In experiments on ZnTe (zincblende, F-43m) at ambient pressure, the density is 5.6 g/cm³ (300 K).
Task: estimate the DFT (r2SCAN) result for orthorhombic zinc telluride (Pnma, No. 62) (at 2 GPa).
Answer: lattice parameter along the a axis 8.738 Å, lattice parameter b 4.220 Å, lattice parameter c 6.006 Å, density 5.788 g cm⁻³, mean nearest-neighbor separation 2.579 Å and distance from tellurium to the closest atom in its first coordination shell 2.579 Å

Q: What does DFT (r2SCAN) give for rhombohedral Zr2PtNiSi2 (R3m, No. 160)?
A: The density is 7.730 g cm⁻³, the mean nearest-neighbor separation is 2.534 Å, the lattice parameter along the a axis is 4.213 Å, the lattice parameter c is 20.64 Å and the mean radius of the first coordination shell around the zirconium site is 2.738 Å.

Q: What does DFT (LDA) give for a sheet of MgCl2 (+0.5% biaxial strain in its plane)?
A: The lowest zone-center optical phonon frequency (negative if imaginary) is 159.9 cm^-1.

Q: What does DFT-PBEsol give for orthorhombic Mg2Zn5O7 (Imm2, No. 44)?
A: The average volume per atom is 12 Å³/atom.

Task: estimate the r²SCAN+rVV10 result for monoclinic SrGe2I6 (C2/m, No. 12).
Answer: calculated bandgap energy 2.5 eV

Task: estimate the DFT (r2SCAN) result for tetragonal Mg3Ag2P2Se (P4/mmm, No. 123).
Answer: DOS within ~0.2 eV of EF 0.366 states/eV per atom

Task: estimate the DFT (r2SCAN) result for hexagonal Pt5Ag (P-62m, No. 189).
Answer: incompressibility 222 GPa

Q: What does EAM (force field) give for tetragonal Co2PdPt4 (I4mm, No. 107) (remark: without LO-TO splitting)?
A: The highest phonon wavenumber at q = 0 (without LO–TO splitting) is 242 cm^-1.

When unstrained V3Pt (Pm-3n) is measured, the band gap is 0 eV (a metal, no gap).
Task: estimate the DFT-PBEsol result for A15 V3Pt (-1% biaxial strain in the (001) plane).
Answer: calculated bandgap energy 0.0 eV

Q: What does PET-OMat-S (machine-learned potential) give for Mg3LiAg2 (P4/mmm)?
A: The average volume per atom is 19 Å³/atom.

Task: estimate the OFR2 result for C26H26Br2N2Te3 (P-1) (remark: doubtful).
Answer: hole conductivity effective mass (directional harmonic mean) 2.881 m0

Task: estimate the PBE0 result for CsAgGeF6 (P312).
Answer: calculated minimum direct band gap 5.861 eV

Task: estimate the DFT-PBEsol result for CdGd3O (R-3m).
Answer: formation enthalpy -1.4 eV/atom

Task: estimate the PET-OMAD-S+D3(BJ) (machine-learned potential) result for orthorhombic VNO2F6 (Cmmm, No. 65) (at 1 GPa).
Answer: average volume per atom 12 Å³/atom

Q: What does DFT (r2SCAN) give for trigonal CrV2WN4 (P3m1, No. 156) (P3m1 order with 9% unlike pairs)?
A: The DOS within ~0.4 eV of EF is 0.560 states/eV per atom and the energy per atom referenced to the P-6m2-ordered phase with 18% unlike pairs is 13.14 meV/atom.

Experimentally, Pb (Fm-3m) has a shear modulus of 5.5 GPa (typical value), a Poisson's ratio of 0.45 (298 K), a longitudinal speed of sound of 1.96 km/s (298 K) and a transverse speed of sound of 690 m/s (polycrystal, 293 K, isotropic, unbounded solid). Experimentally, Pb (fcc, Fm-3m) has a Young's modulus of 15.7 GPa. Experimentally, Pb (phase not stated) has a Debye temperature of 88 K (14 to 573 K, calorimetric, heat capacity Debye fit).
Task: estimate the CHGNet 0.3.0 (machine-learned potential) result for Pb (I4/mmm) (remark: doubtful).
Answer: polycrystalline shear modulus in the Voigt-Reuss-Hill approximation 2.59 GPa, E_VRH 7.53 GPa, Poisson's ratio (Voigt–Reuss–Hill average) 0.452, polycrystalline longitudinal sound velocity 1.669 km/s, polycrystalline transverse sound velocity 0.492 km/s and θD from the mean sound velocity 52.52 K